DFT results

At the DFT-HSE06 level, Sr2CN2O (R-3m, no. 166) shows a volume of 17.0 Å³ per atom.
According to DFT-r2SCAN, Al4CdSr (Cmmm, no. 65) has a volume of 22.6 Å³ per atom.
According to DFT-HSE06, ordered Ge0.75Sn0.25C (Pm, no. 6) has a volume of 14.0 Å³ per atom.
At the vdW-DF3-opt1 level, barium peroxide (Immm, no. 71) shows a volume of 18.1 Å³ per atom. In experiments on BaO2 (I4/mmm), the volume is 16.52 Å³/atom (diffraction).
At the PET-MAD-S 1.6 (machine-learned potential) level, InLa2CaN (P4/mmm, no. 123) shows a volume of 25.9 Å³ per atom.
According to DFT-PBEsol, CaLaS2 (P4/mmm) has a volume of 23.6 Å³ per atom.
According to DFT-HSE06, InPdRuMg (F-43m, no. 216) (-2.4% isotropic strain within the (111) plane) has a volume of 15.4 Å³ per atom.
According to r2SCAN-L, Al4NbSc (F-43m, no. 216) has a volume of 16.5 Å³ per atom.